We ran r²SCAN on Ta4CN (space group C2/m, no. 12) and found that its lowest zone-center optical phonon frequency (negative if imaginary) is 106.7 cm⁻¹. We ran LDA on In3GaAsSb3 (space group R3m) and found that its cell volume per atom is 31 Å3/atom. When Mg2Si2P2SbAs (space group P1, no. 1) is calculated with rMS-RPBEl, the cell volume per atom is 24 Å3/atom. When Li2HgSiS3Te (space group Cm, no. 8) is calculated with r2SCAN+D3(BJ)-ATM, the directionally averaged hole effective mass (harmonic mean) is 0.975 m_0. When ScRu3B2 (space group P6/mmm, no. 191) is calculated with PET-OMat-S (machine-learned potential), the C44 is 117.9 GPa, the Poisson's ratio (Voigt–Reuss–Hill average) is 0.339, the longitudinal wave velocity of the polycrystalline aggregate is 6.516 km/s, the S-wave velocity of the polycrystalline material is 3.219 km/s and the Debye temperature (elastic) is 460.7 K. When TaReS3Se (space group P3m1, no. 156) is calculated with rVV10 (remark: without LO-TO splitting), the highest optical phonon frequency at Γ is 377 cm⁻¹. We ran HSE06 on CaRh3Ga2 (space group P6/mmm, no. 191) and found that its polycrystalline shear modulus in the Voigt-Reuss-Hill approximation is 63.74 GPa, its modulus of elasticity (Hill average) is 165.5 GPa, its C11 is 198.0 GPa, its C12 is 69.32 GPa, its C13 is 121.3 GPa and its C33 is 247.3 GPa. We ran PET-MAD-S 1.6 (machine-learned potential) on MgCd3SeTe3 (space group Pmm2) (remark: without LO-TO splitting) and found that its highest optical phonon frequency at Γ is 274 cm⁻¹. We ran PET-MAD-S 1.6 (machine-learned potential) on Cu3Au3As2 (space group Fmmm, no. 69) (remark: doubtful: the cell and its end members may not have kept one structure) and found that its mixing enthalpy with respect to Pm-3m Cu3As and Pm-3m Au3As is 2.804 meV/atom. When KMg4As3 (space group P4/mmm, no. 123) is calculated with r²SCAN, the lowest zone-center optical phonon frequency (negative if imaginary) is 38.15 cm⁻¹. When Bi2SO6 (space group C2/c, no. 15) is calculated with HSE06, the calculated VBM–CBM gap is 4.0 eV. We ran PBEsol on Zn2CoNi (space group C2/m, no. 12) and found that its DOS near EF (about ±0.2 eV) is 0.731 states/eV per atom, its mean Fermi velocity ⟨vF⟩ is 3.329 10⁵ m/s, its spin polarization near the Fermi level is -34.71 %, its polycrystalline shear modulus in the Voigt-Reuss-Hill approximation is 60.41 GPa, its modulus of elasticity (Hill average) is 161.5 GPa and its highest spin moment of any atom is 1.206 μ_B. When RaInO6I (space group P312, no. 149) (on the lattice of RaAlO6I) is calculated with r2SCAN+D4, the calculated VBM–CBM gap is 3.5 eV. When Pb2HgZnS4 (space group P3m1) is calculated with PBEsol (remark: without LO-TO splitting), the highest optical phonon frequency at Γ is 304 cm⁻¹. We ran PET-OMat-S+D3(BJ) (machine-learned potential) on Se (elemental selenium) (space group P3_221, no. 154) and found that its cell volume per atom is 27 Å3/atom. Experiment gives Se (P21/c) a volume of 29.81 Å³/atom (299 K, diffraction). We ran PET-OMAD-S (machine-learned potential) on Mg4Hg2Te3S3 (space group P1) and found that its E_form is -0.8 eV atom⁻¹. We ran PBEsol on Sb4O4TeS (space group Cmmm, no. 65) and found that its E_form is -0.9 eV atom⁻¹. When MgCd3STe3 (space group R3m, no. 160) is calculated with LDA, the directionally averaged hole effective mass (harmonic mean) is 0.188 m_0. We ran r2SCAN0 on SrPb5Se6 (space group C2/m, no. 12) and found that its calculated direct gap Eg,dir is 2.205 eV. We ran DD-PBE0 on PbTi2SnO6 (space group Amm2, no. 38) and found that its calculated VBM–CBM gap is 2.6 eV. We ran PET-OMat-S (machine-learned potential) on Zr4CN3 (space group I4/mmm, no. 139) and found that its lowest zone-center optical phonon frequency (negative if imaginary) is 157.8 cm⁻¹. When YIn2AlN4 (space group Cmmm, no. 65) is calculated with PBEsol, the bulk elastic modulus is 189 GPa. When KRb2InF4 (space group Pm, no. 6) is calculated with PBEsol, the directionally averaged hole effective mass (harmonic mean) is 1.080 m_0. We ran PBEsol on CoCuPd8 (space group Cmmm) and found that its DOS near EF (about ±0.2 eV) is 1.537 states/eV per atom, its spin polarization near the Fermi level is -39.42 %, its polycrystalline shear modulus in the Voigt-Reuss-Hill approximation is 66.19 GPa, its modulus of elasticity (Hill average) is 178.9 GPa, its highest spin moment of any atom is 2.135 μ_B and its Poisson's ratio (Voigt–Reuss–Hill average) is 0.351.